Q: What does DFT (PBEsol) give for CaCuBiTe3 (P21/m) (remark: doubtful)?
A: The static dielectric constant is 35.9.

Task: estimate the r2SCAN meta-GGA result for Sc2AsPO6 (R3m).
Answer: static dielectric constant 9.1

Q: What does r2SCAN meta-GGA give for La2Pd2O5 (P4_2/m) (+3% [001]/[110] shear strain)?
A: The static dielectric constant is 17.6.

Q: What does r2SCAN+D4 give for Al2Te3Se2 (Cm)?
A: The static dielectric constant is 21.3.

Task: estimate the r2SCAN meta-GGA result for PNO (I2_12_12_1) (-0.8% strain applied along the [100] axis).
Answer: static dielectric constant 6.0

Task: estimate the DFT (PBEsol) result for CuGaCl4 (I-4) (-1% (001) biaxial strain).
Answer: static dielectric constant 5.1

Task: estimate the r2SCAN meta-GGA result for CaLaZnSbO6 (Cm).
Answer: static dielectric constant 25.2

Q: What does DFT (PBEsol) give for ordered KGa0.5In0.5O2 (P2/m)?
A: The static dielectric constant is 13.2.

Task: estimate the r2SCAN meta-GGA result for LiAgGa2Te4 (I-42m) (remark: doubtful).
Answer: static dielectric constant 10.9

Q: What does DFT (PBEsol) give for ordered Sc0.625Ga0.375N (Pmmm) (remark: doubtful)?
A: The static dielectric constant is 103.4.

Q: What does r2SCAN meta-GGA give for Au2HPS4 (P1) (+3% equibiaxial strain in (001), other strain components zero)?
A: The static dielectric constant is 5.1.

Task: estimate the AM05 result for NiAs-type magnesium telluride (+3% equibiaxial strain in (11-20), other strain components zero).
Answer: static dielectric constant 24.3
In experiments on unstrained MgTe (β, wurtzite, P63mc), the static permittivity is 6.1.

Q: What does DFT (PBEsol) give for Ag2VPO6 (C2/m) (at 8 GPa)?
A: The static dielectric constant is 14.9.

Q: What does DFT (PBEsol) give for SrLuAgS3 (Cmcm)?
A: The static dielectric constant is 18.7.

Q: What does DFT (PBEsol) give for SrPb3S4 (R-3m) (remark: doubtful)?
A: The static dielectric constant is 59.8.

Q: What does DFT (PBEsol) give for ordered Mg0.5Cd0.5O (R3m) (at 2 GPa) (remark: doubtful)?
A: The static dielectric constant is 8.5.

Q: What does DFT (PBEsol) give for ZnHfN2 (I-42d) (+0.8% (001) biaxial strain)?
A: The static dielectric constant is 12.0.

Q: What does DFT (PBEsol) give for TaIrSi (F-43m)?
A: The static dielectric constant is 25.3.

Q: What does AM05 give for Na4HF3 (Pm-3m)?
A: The static dielectric constant is 6.3.

Task: estimate the DFT (PBEsol) result for CsRb2BiF6 (R3) (+1% equibiaxial strain in (0001), other strain components zero).
Answer: static dielectric constant 7.2

Q: What does r2SCAN meta-GGA give for LiLuC2O6 (R-3)?
A: The static dielectric constant is 10.7.

Task: estimate the DFT (PBEsol) result for YSc2In3N6 (P-3m1) (remark: doubtful).
Answer: static dielectric constant 46.7

Q: What does DFT (PBEsol) give for PdPbF6 (R-3) (+2% biaxial strain in the (0001) plane, other dimensions held)?
A: The static dielectric constant is 9.6.

Task: estimate the DFT (PBEsol) result for Mg2V2O7 (C2/m) (-1.5% biaxial strain in the (100) plane, other dimensions held).
Answer: static dielectric constant 50.4
As measured, unstrained Mg2V2O7 (P-1) has a static permittivity of 10.5 (polycrystal, microwave dielectric measurement).